First-principles data

LaGaO3 (I4/mcm)
functional: PBEsol
relative energy vs. the R-3c polymorph: 5.72 meV per atom

TaMoS₄ (P-6m2, hexagonal), +3% biaxial strain in the (0001) plane, other dimensions held
functional: rSCAN
mean density of states in a window of roughly ±0.2 eV centred on EF: 0.409 states/eV per atom

AuScHf2O6 (Pmm2)
functional: LDA
electron band mass: 0.42 m₀

In₄BP₅ (Cm, monoclinic)
functional: PET-OMAD-S (machine-learned potential)
polycrystalline shear modulus in the Voigt-Reuss-Hill approximation: 35.23 GPa
isotropic Young's modulus in the Voigt–Reuss–Hill (VRH) scheme: 91.12 GPa
polycrystalline Poisson's ratio ν (Hill average): 0.293
HV (empirical estimate): 5.319 GPa
longitudinal sound speed in the polycrystalline material: 5.053 km/s
transverse wave speed cT in a polycrystalline solid: 2.732 km/s

PbCdS2 (Cm), -1.5% uniaxial strain along [001]
functional: PET-OMat-S (machine-learned potential)
volume per atom: 23.8 Å³ per atom

CdSiCTe (P3m1, trigonal)
functional: PBEsol
enthalpy of formation: 0.68 eV/atom

ordered InSe₀.₅S₀.₅ (R3m, rhombohedral)
functional: PBE+D3(BJ)
enthalpy of formation: -0.53 eV/atom

RhPt (R-3m, rhombohedral), +1.6% biaxial strain in the (0001) plane, other dimensions held
functional: LDA
mean density of states in a window of roughly ±0.2 eV centred on EF: 1.723 states/eV per atom
mean magnitude of the group velocity on the Fermi surface: 4.184 10⁵ m/s

beta-MoB (Cmcm), at 10 GPa
functional: r2SCAN
volume per atom: 10.0 Å³ per atom
measured: MoB (I41/amd) at ambient pressure: volume 10.23 Å³/atom (diffraction)

ordered Si₀.₅Sn₀.₅ (Imm2, orthorhombic)
functional: revPBE
volume per atom: 28.5 Å³ per atom

MgTiGeO₅ (Amm2, orthorhombic)
functional: PBEsol
electron band mass: 1.03 m₀

CdCu₃S₄ (P3m1, trigonal)
functional: PET-MAD-S 1.6 (machine-learned potential)
min. optical phonon freq. at Γ (imag. as negative): 35.73 cm^-1

CrMnP₂O₈ (P2₁/m, monoclinic)
functional: PBE+U
lattice parameter along the a axis: 4.833 angstrom
unit-cell edge length b: 5.876 angstrom
unit cell dimension c: 9.839 angstrom
angle between the a and c axes of the conventional cell: 91.70 deg

Hg (elemental mercury) (P6/mmm, hexagonal), +1.6% uniaxial strain along [0001]
functional: r2SCAN
volume per atom: 27.7 Å³ per atom
measured: unstrained Hg (P21/c): volume 45.13 Å³/atom (diffraction)

LiSbO2 (Pmma), +2% biaxial strain in the (001) plane
functional: PBE
first-shell Sb bond distance (max.): 2.250 angstrom
strain component in the direction normal to (001): -1.602 %

ordered GaAs₀.₂₅Sb₀.₇₅ (P-43m, cubic)
functional: PBEsol
B0: 55 GPa

Ta₂F (Fmmm, orthorhombic)
functional: PET-MAD-S 1.6 (machine-learned potential)
remark: without LO-TO splitting
highest-frequency Γ mode without LO–TO splitting: 472 cm^-1

BN (boron nitride) (P-6m2, hexagonal), +3% biaxial strain in the (0001) plane, other dimensions held
functional: HSE06@PBE
calculated smallest direct gap: 5.551 eV
measured: BN (hexagonal (layered), P63/mmc): smallest direct gap 6.42 eV (film, 300 K, photocurrent excitation spectroscopy)

Sr₄HfO₆ (R-3c, rhombohedral)
functional: SevenNet-0 (machine-learned potential)
volume per atom: 16.2 Å³ per atom

InB₃N₄ (P-43m, cubic)
functional: GW (G₀W₀@PBE)
calculated VBM–CBM gap: 4.56 eV

Na₂PtO₂ (Immm, orthorhombic), +2.4% biaxial strain in the (001) plane
functional: TPSS
remark: doubtful
direction-averaged hole mass mh (harmonic mean): 2.312 m₀

WOS (Cmmm, orthorhombic), +2% uniaxial strain along [100]
functional: optB86b-vdW
calculated VBM–CBM gap: 0.00 eV

cubic barium tin oxide (Pm-3m, cubic), -1% uniaxial strain along [001]
functional: PET-OMat-S (machine-learned potential)
E(ε) − E(0): 1.004 meV per atom
tension-positive uniaxial stress: -2.211 GPa

ordered In₀.₅Ga₀.₅P₀.₅As₀.₅ (P-4m2, tetragonal), -0.75% biaxial strain in the (001) plane
functional: PET-MAD-S 1.6 (machine-learned potential)
volume per atom: 24.0 Å³ per atom

B2 TiCo (Pm-3m, cubic), -1.5% uniaxial strain along [111]
functional: MEAM (force field)
E(ε) − E(0): 2.765 meV per atom
tension-positive uniaxial stress: -4.785 GPa

Ba₃Ti₂SnO₉ (Cmmm, orthorhombic)
functional: CHGNet 0.3.0+D3(BJ) (machine-learned potential)
volume per atom: 13.4 Å³ per atom

CoNi4Cu5 (P-6m2), +1.5% biaxial strain in the (0001) plane
functional: EAM (force field)
E(ε) − E(0): 4.929 meV per atom
mean biaxial stress (tension positive): 4.377 GPa

L12 NbCo₃
functional: PBEsol
lattice parameter along the a axis: 3.584 angstrom
density: 9.729 g/cm^3
mean distance to the closest neighbouring atom: 2.534 angstrom

VN (vanadium mononitride) (P-6m2, hexagonal), on the lattice of NbN
functional: PBE
mean magnitude of the group velocity on the Fermi surface: 2.002 10⁵ m/s

ordered In₀.₇₅Ga₀.₂₅As₀.₂₅Sb₀.₇₅ (Cm, monoclinic)
functional: PET-OMat-S (machine-learned potential)
volume per atom: 33.0 Å³ per atom

CsRb2Ni2F9 (P63/mmc)
functional: r2SCAN
magnetic moment: 0.14 μ_B/atom

Mg2CdZn3O6 (Cm)
functional: PBEsol
enthalpy of formation: -1.77 eV/atom